First-principles data

Q: What does HSE06 hybrid DFT give for triclinic Be<sub>6</sub>Ga<sub>8</sub>AlSi<sub>6</sub>B<sub>3</sub>N<sub>24</sub> (P1)?
A: The calculated SOC-corrected band gap is 5.81 eV, the mass density is 4.55 g/cm³ and the ΔE vs. competing phases is 92 meV per atom.

Q: What does HSE06 hybrid DFT give for orthorhombic Ca<sub>4</sub>Bi<sub>6</sub>O<sub>13</sub> (calcium bismuth oxide) (Amm2)?
A: The calculated SOC-corrected band gap is 2.79 eV.
When it is measured, the band gap is 2.82 eV (powder, diffuse reflectance).